MgLaAg2Zn2 in P-3m1
functional: SevenNet-0 (machine-learned potential)
volume: 21.2 Å³ per atom

Au3Ge in Pm-3m
functional: LDA
volume: 17.1 Å³ per atom

CaBi2HfO6 in R3
functional: MS-B86bl
volume: 15.4 Å³ per atom

Ag4Ge2Te5S in Cm
functional: MACE-MPA-0 (machine-learned potential)
volume: 30.7 Å³ per atom

Mg6Ir2Au in P-3m1
functional: PET-OMAD-S (machine-learned potential)
volume: 16.8 Å³ per atom

TiAl3-type Pd3In in I4/mmm
functional: AM05
volume: 15.6 Å³ per atom

BaMg2AsSb in P3m1
functional: PBEsol+D3
volume: 28.3 Å³ per atom

NaY2AgSe4 in P2/m, -1% uniaxial deformation along [010]
functional: SevenNet-l3i5 (machine-learned potential)
volume: 25.2 Å³ per atom

Cu3AsS4 in I-42m, +1% uniaxial deformation along [100]
functional: HSE06
volume: 18.5 Å³ per atom
observed: unstrained Cu3AsS4 (Pmn21): volume 18.27 Å³/atom (diffraction)

MoSi2-type FeAl2 in I4/mmm
functional: PET-OMAD-S (machine-learned potential)
volume: 12.4 Å³ per atom

Ti2Pt2GeSi in P-4m2, (001) biaxial strain, ε = +1.2%
functional: SevenNet-l3i5 (machine-learned potential)
volume: 17.6 Å³ per atom

MgScIrPt in P4mm
functional: TM
volume: 15.9 Å³ per atom

Al2TeSe4 in I4/m, -3% uniaxial deformation along [110]
functional: PBEsol+D3(BJ)
volume: 22.9 Å³ per atom

GeO in P213
functional: r²SCAN
volume: 14.4 Å³ per atom

AlSe2 in P-1
functional: rVV10
volume: 26.5 Å³ per atom

CdZnSn2O6 in R3
functional: MACE-MPA-0 (machine-learned potential)
volume: 12.7 Å³ per atom

Zr3SSe5 in P3m1, P = 4 GPa
functional: LDA
volume: 21.4 Å³ per atom

BiAlSe3 in R3m
functional: HSE06+D3
volume: 24.9 Å³ per atom

Ti2TaMo3 in P3m1
functional: EAM (force field)
volume: 16.7 Å³ per atom

YInTe2 in R-3m
functional: WC
volume: 31.9 Å³ per atom

Mn2CoGa in F-43m
functional: r²SCAN
remark: doubtful: the run may have ended in a false, metastable or unconverged electronic or spin state
volume: 12.8 Å³ per atom

TaCo2Ni in P4/mmm
functional: HSE06
volume: 12.1 Å³ per atom

HfCoGe2 in P4/nmm
functional: PBEsol
volume: 15.3 Å³ per atom

YPdAl2 in Cmcm
functional: SevenNet-l3i5 (machine-learned potential)
volume: 19.2 Å³ per atom